- Cu2WP2Cl2, neutral vacant Cl site in a sheet, 28-atom cell: r2SCAN+rVV10 (remark: doubtful) E_vac − E_CBM 4.59 eV
- WS2 in No. 194, two-dimensional (2D) nanosheet, 5 layers: PBE+D3(BJ) E_vac − E_CBM 4.08 eV; vs experiment: WS2 (R3m): electron affinity = 3.62 eV (film, 1 layer, inverse photoemission with UPS)
- Hf2ZrTiS8 in P2/m, sheet, 2 layers: r2SCAN+rVV10 E_vac − E_CBM 5.65 eV
- InGaAlN3 in No. 4, (1 0 0)-oriented surface, 4.9 Å film: PBEsol E_vac − E_CBM 4.32 eV
- MgHgZnTe3 in No. 44, (1 0 0)-oriented surface, 6.7 Å film: HSE06@PBE E_vac − E_CBM 3.55 eV
- PbSnO2 in No. 11, two-dimensional (2D) nanosheet, 2 layers: r2SCAN+rVV10 E_vac − E_CBM 2.80 eV
- 2H-MoTe2, two-dimensional (2D) nanosheet, 3 layers: LDA E_vac − E_CBM 4.19 eV; vs experiment: MoTe2 (P63/mmc): electron affinity = 4.14 eV (film, 5.6 nm, UPS valence edge combined with the Tauc gap)
- SnSi3CGe3 in Cm, (010) surface, 7.7 Å film: PBEsol E_vac − E_CBM 4.73 eV
- AsSbI6 in No. 146, two-dimensional (2D) nanosheet, 2 layers: HSE06@PBE E_vac − E_CBM 3.73 eV
- CaPbTe2 in No. 166, (11-20)-oriented surface, 9.0 Å film: TPSS E_vac − E_CBM 3.13 eV
- GeSiO4 in P21/c, (010) surface, 8.7 Å film: PBEsol E_vac − E_CBM 5.64 eV
- wurtzite CdSe in P63mc, (10-10) surface, 11.2 Å film: PBEsol E_vac − E_CBM 4.54 eV; vs experiment: CdSe (P63mc): electron affinity = 4.95 eV (approximate value)